In the lab, Cu2GeSe3 (Imm2) shows a = 11.86, b = 3.96, c = 5.475 Å (polycrystal, 295 K, powder X-ray diffraction, on the paper's own axes).
Task: estimate the DFT-r2SCAN result for orthorhombic Cu2GeSe3 in Imm2.
Answer: length of lattice vector a 3.984 Å, unit-cell parameter b 11.73 Å and unit cell dimension c 5.540 Å